| Formula | Space group | Case | Functional | Remark | Result | measured |
|---|---|---|---|---|---|---|
| TiSn3O8 | P2 | - | DFT-PBEsol | - | heat of formation -2.09 eV atom⁻¹ | - |
| rock-salt ZrAs | - | +1% biaxial strain in the (001) plane | DFT-PBEsol | - | density of states within about 0.2 eV of the Fermi energy 0.507 states/eV per atom; mean magnitude of the group velocity on the Fermi surface 7.226 10⁵ m/s; avg. in-plane stress (+ = tension) 3.180 GPa | - |
| PdAuSn8 | C222 | - | DFT-PBE | - | cell volume per atom 26.2 Å3/atom | - |
| ZrSe3 | P21/m | - | PBE+D3(BJ) | - | density of states within about 0.2 eV of the Fermi energy 0.102 states/eV per atom | - |
| Cu5FBr4 | I4/mmm, no. 139 | at 3 GPa | rVV10 | - | density of states within about 0.2 eV of the Fermi energy 0.094 states/eV per atom | - |
| ordered Cs0.75Rb0.25F | Cmmm, no. 65 | -0.75% uniaxial strain along [100] | PBE0@PBE | - | calculated VBM–CBM gap 8.00 eV | - |
| Sn6CuAg5 | P-3m1, no. 164 | -1.5% biaxial strain in the (0001) plane | PBE+D3(BJ) | doubtful | strain energy Es 4.501 meV per atom | - |
| CePdSn | F-43m | - | DFT (LDA) | - | cell volume per atom 23.6 Å3/atom | CePdSn (Pnma): volume = 23.61 Å³/atom (diffraction) |
| beta-CuBr | P63mc | - | DFT (LDA) | - | heat of formation -0.43 eV atom⁻¹ | CuBr (sphalerite, F-43m): formation enthalpy = -104.6 kJ/mol, or -0.5421 eV/atom |
| MnFePdNi9 | P4mm | - | DFT-PBEsol | - | magnetic moment 1.00 μB/atom | - |
| NbOBr3 | C2/m, no. 12 | - | DFT (r2SCAN) | - | conduction-band effective mass 2.07 m_e | - |
| Nb4HfN5 | I4/m, no. 87 | +3% shear strain between [001] and [100] | PET-OMAD-S (machine-learned potential) | - | strain energy Es 2.717 meV per atom; shear stress 2.622 GPa | - |
| TiSiC2 | P3m1, no. 156 | -1% biaxial strain in the (0001) plane | MACE-MPA-0 (machine-learned potential) | - | strain energy Es 2.838 meV per atom; avg. in-plane stress (+ = tension) -3.897 GPa | - |
| θ-Al2O3 | C2/m, no. 12 | at 2.5 GPa | DFT-PBEsol | - | cell volume per atom 9.4 Å3/atom | Al2O3 (C2/m) at ambient pressure: volume = 9.37 Å³/atom (diffraction) |
| delta-WN | - | +0.8% biaxial strain in the (0001) plane | DFT-PBE | - | density of states within about 0.2 eV of the Fermi energy 0.529 states/eV per atom; mean magnitude of the group velocity on the Fermi surface 6.876 10⁵ m/s; strain energy Es 2.759 meV per atom; avg. in-plane stress (+ = tension) 4.873 GPa | - |
| BiCs4SbCl12 | P-3m1, no. 164 | - | hybrid DFT (HSE06) | - | calculated VBM–CBM gap 1.20 eV | - |
| InYN2 | Pm, no. 6 | - | PET-OMat-S (machine-learned potential) | - | cell volume per atom 13.9 Å3/atom | - |
| PbZnO2 | P4/nmm | +1% biaxial strain in the (001) plane | DFT-PBEsol | - | unit-cell parameter a 4.020 Å; c 8.828 Å; calculated density 7.090 g/cm^3; average distance from each atom to its closest neighbor 2.176 Å; shortest Pb–neighbor distance in the first coordination shell 2.327 Å; first-shell Pb bond distance (max.) 2.327 Å | - |
| In3GaSbP3 | R3m | -1.5% biaxial strain in the (0001) plane | DFT (LDA) | - | cell volume per atom 24.9 Å3/atom | - |
| LiAgGa2O4 | P3m1 | +2.4% uniaxial strain along [0001] | DFT-PBEsol | - | cell volume per atom 12.1 Å3/atom | - |
| Pd3Nb2Se8 | Pbam | +1% biaxial strain in the (001) plane | DFT-PBEsol | - | calculated minimum vertical band gap 0.533 eV | - |
| ordered InP0.125As0.875 | Pm, no. 6 | - | PET-OMAD-S (machine-learned potential) | without LO-TO splitting | maximum zone-center phonon frequency (no LO-TO splitting) 304 1/cm | - |
| Al3YO6 | C2/m, no. 12 | +0.75% biaxial strain in the (001) plane | DFT-PBE | - | cell volume per atom 11.8 Å3/atom | - |
| BN | P-6m2, no. 187 | - | rev-vdW-DF2 | - | cell volume per atom 5.9 Å3/atom | BN (F-43m): volume = 5.91 Å³/atom (diffraction) |